First-principles data

zinc blende ScN by PET-OMat-S (machine-learned potential) → V/N 14.7 A^3/atom [experiment: ScN (Fm-3m): volume = 10.94 Å³/atom (diffraction)]
Hf$_3$N$_4$ [R$\bar{3}$m], (11$\bar{2}$0) facet, 5.1-Å-thick slab by DFT-HSE06 → surface formation energy 2.56 J/m2
Co$_2$YLa [Amm2], (010) facet, 10.0-Å-thick slab by DFT-PBEsol → WF 3.20 eV
MnAsSe4 [P-1] by DFT-HSE06 → maximum atom-resolved spin moment 3.573 μB
CaInVF6 [P312], neutral Xe interstitial, 27-atom cell by DFT-HSE06 → calculated electronic gap between occupied and empty levels 2.849 eV, net μ$_{spin}$ per cell 6 μB, maximum atom-resolved spin moment 1.876 μB
AgBa$_2$B$_2$O$_6$ [C2/m], $\mathrm{V_{O}}^{×}$ center (site 1 of 2), calculated in a cell of 66 atoms by HLE17 → near-Fermi-level density of states (DOS, window half-width ≈ 0.4 eV) 0.126 states/eV per atom
Sn$_2$Si$_7$C [R3m], $\mathrm{C_{Si}}^{×}$ center (site 5 of 7), calculated in a cell of 40 atoms by DFT-PBEsol → near-Fermi-level density of states (DOS, window half-width ≈ 0.4 eV) 0.136 states/eV per atom
Cu$_5$Pd$_6$Ge, (010)-cut slab, thickness: approx. 13 Å, indexing: ordered cell, substitution: Ni for outermost Cu by DFT-r2SCAN → net spin moment 0.17 μB per atom
ordered Ge$_{0.6}$Si$_{0.4}$ [I$\bar{4}$m2], $\mathrm{Al_{Si}}$ center (site 1 of 2), site fraction 1/20 by DFT-HSE06 → calculated width of the largest electronic gap close to E$_F$ 0.885 eV, calculated electronic gap between occupied and empty levels 0.000 eV [experiment: Ge0.6Si0.4 (alloy, amorphous): optical gap = 1.53 eV (film, hydrogenated (about 10 at.% H), E04 gap (absorption 10^4 cm-1), photothermal deflection spectroscopy)]
Sn$_2$BaTe$_3$ [C2/c] by DFT (LDA) (remark: doubtful: it includes the strain energy of another functional's geometry) → E$_{form}$ -0.70 eV per atom
Ti$_7$CN$_6$ [C2/m], $\mathrm{V_{Ti}}^{×}$ center (site 4 of 4), calculated in a cell of 42 atoms by DFT (LDA) → near-Fermi-level density of states (DOS, window half-width ≈ 0.4 eV) 0.339 states/eV per atom
Ti$_2$HfSe [Cmcm], (010) facet, 14.6-Å-thick slab by DFT-r2SCAN → WF 3.63 eV
Cd2SeTe [I-42d], (110) surface, 4.4 Å film by TASK → VBM depth below vacuum 5.81 eV
Al$_2$PtBa [Cmcm] by DFT-PBEsol → V/N 23.7 A^3/atom
SrBPO$_5$ [P3$_1$21] by DFT-HSE06 → lattice parameter along the a axis 6.875 angstrom, c-axis lattice parameter 6.835 angstrom [experiment: a = 6.885 Å]
Ag$_3$NiHf$_2$ [P4mm] by DFT-r2SCAN (remark: doubtful: it includes the strain energy of another functional's geometry) → E$_{form}$ -0.10 eV per atom
PbAgNaSe$_2$ [P2/c] by DFT-HSE06 → calculated E$_g$ 1.53 eV
Cu$_2$GeS$_3$ [Imm2], $\mathrm{F_{S}}$ center (next to 2 Cu and 2 Ge), site fraction 1/15 by DFT (LDA) → near-Fermi-level density of states (DOS, window half-width ≈ 0.4 eV) 0.263 states/eV per atom
Mo$_2$WNb [P4/mmm], $\mathrm{V_{W}}^{×}$ center, calculated in a cell of 32 atoms by DFT-r2SCAN → mean outward relaxation of the nearest neighbours around the defect -0.008 angstrom, displacement d$_{max}$ of the most displaced host atom 0.012 angstrom
CoAsS [P2$_1$3] by HLE17 → median optical excitation energy 2.545 eV
Al$_3$CuNi [R3m], $\mathrm{V_{Al}}^{×}$ center (next to 6 Al, 3 Cu and 3 Ni), 35-atom simulation cell, with respect to the elemental phases by DFT-PBEsol → defect formation energy 1.76 eV
WNb [Cmmm], (010) facet, 11.3-Å-thick slab by DFT-r2SCAN → mean nearest-neighbour (NN) spacing 2.751 angstrom, slab thickness between the outermost nuclei 9.186 angstrom, shortest interatomic contact 2.683 angstrom
MnTiSc$_2$Si$_2$ [P$\bar{4}$m2], $\mathrm{H_{i}}^{×}$ center, 24-atom simulation cell, with respect to the elemental phases by DFT-r2SCAN (remark: doubtful) → defect formation energy -0.42 eV
CaYAuSn [F-43m] by mBEEF → near-Fermi-level density of states (DOS, window half-width ≈ 0.2 eV) 0.365 states/eV per atom, average v$_F$ 5.285 10⁵ m/s